| compound | space group | system | experiment | method | remark | formation energy from the elements [eV per atom] |
|---|---|---|---|---|---|---|
| In4Sb3As | P-43m | - | - | DFT (r2SCAN) | doubtful: it includes the strain energy of another functional's geometry | -0.26 |
| SiCO4 | C2221 | - | - | PBE+D3 | - | -1.84 |
| MoReSe4 | C2/m | sheet, 1 layer | - | PET-OMat-S (machine-learned potential) | doubtful: it includes the strain energy of another functional's geometry | -0.42 |
| ordered SbCl1.5I1.5 | P31m | atomically thin sheet, number of layers: 1 | - | DFT (LDA) | - | -0.82 |
| In5N4As | Imm2 | - | - | DFT (r2SCAN) | doubtful: it includes the strain energy of another functional's geometry | -0.04 |
| fluorite-type Al2Pt | Fm-3m | - | formation enthalpy = -252 kJ/mol (quoted from the de Boer and Pretorius compilations) | optB86b-vdW | doubtful: it includes the strain energy of another functional's geometry | -0.88 |
| AlSc2N3 | Immm | - | - | DFT-PBE | - | -1.57 |
| Ag3Fe | Pm-3m | - | - | DFT (r2SCAN) | not the ground state; doubtful: it includes the strain energy of another functional's geometry | 0.38 |
| ordered Sn0.25Ge0.5Si0.25O2 | Pm | - | - | DFT-PBEsol | - | -1.94 |
| In3PAsSb | Cm | - | - | r2SCAN+D3(BJ) | doubtful: it includes the strain energy of another functional's geometry | -0.29 |
| Rh3LiNa2O6 | C2/m | - | - | DFT (r2SCAN) | - | -1.36 |
| ordered Mg0.5Cd0.5S0.5Se0.5 | P3m1 | - | - | DFT (r2SCAN) | doubtful: it includes the strain energy of another functional's geometry | -1.16 |